GdLaAg4Sn4 (P4mm) (+2% biaxial strain in the (110) plane, other dimensions held) was studied in SevenNet-0 (machine-learned potential), where its E_strain equals 8.372 meV atom⁻¹ and its half-trace of the in-plane stress tensor (compression negative) equals 2.510 GPa.
ordered HgSe0.5Te0.5 (P-4m2, tetragonal) was studied in Stillinger-Weber (force field) (remark: without LO-TO splitting), where its highest phonon wavenumber at q = 0 (without LO–TO splitting) equals 205 cm-1.
Au3Pd2Cu2Al2 (P3m1, trigonal) (+1.5% uniaxial strain along [0001]) was studied in PBEsol, where its average volume per atom equals 15 Å3/atom.
Within PBE, ordered GaP0.25As0.25Sb0.5 (Pm, monoclinic) is found to have a B0 of 54 GPa.
Fe (I4/mmm) (-0.8% uniaxial strain along [100]) was studied in r²SCAN, where its density of states N(E) averaged over approximately EF ± 0.4 eV equals 1.082 states/eV per atom, its maximum spin magnetic moment on a single atom equals 2.480 μ_B, its E_strain equals 1.090 meV atom⁻¹ and its longitudinal stress in uniaxial tension (+) or compression (−) equals -3.386 GPa. Experimentally, unstrained Fe (fcc, Fm-3m) has an ordered moment of 0.7 μB (for Fe, metastable fcc phase).
NiAl7 (Cmmm, orthorhombic) was studied in PBE, where its a-axis length equals 7.666 Å, its lattice parameter b equals 11.61 Å, its cell parameter along the c axis equals 2.778 Å, its mass per unit volume equals 3.325 g/cm^3 and its average distance from each atom to its closest neighbor equals 2.630 Å.
alpha-silicon nitride (+3.6% shear strain between [0001] and [1-100]) was studied in PBEsol, where its average distance from each atom to its closest neighbor equals 1.737 Å, its shortest bond length from N to its first coordination sphere equals 1.723 Å and its maximum first-shell N–neighbour separation r_max equals 1.766 Å.
titanium dicarbide (TiC2) (P6/mmm, hexagonal) was studied in PBE, where its calculated band gap equals 0.0 eV.
Within PET-OMAD-S (machine-learned potential), Ge15Si (P3m1) (-2.4% biaxial strain in the (0001) plane) is found to have an average volume per atom of 22 Å3/atom.
rock-salt InN (Fm-3m) was studied in r²SCAN, where its average volume per atom equals 13 Å3/atom. As measured, InN (P63mc) has a volume of 15.39 Å³/atom (diffraction).
Ga8P3NAs4 (R3m, rhombohedral) was studied in PBEsol, where its lowest optical-branch frequency at the BZ center (negative for an imaginary mode) equals 56.04 cm-1.
Ni2InBi (Pmn21, orthorhombic) (+3.6% uniaxial strain along [010], other dimensions held) was studied in PBEsol, where its average distance from each atom to its closest neighbor equals 2.602 Å, its shortest bond length from Ni to its first coordination sphere equals 2.505 Å and its maximum first-shell Ni–neighbour separation r_max equals 2.927 Å.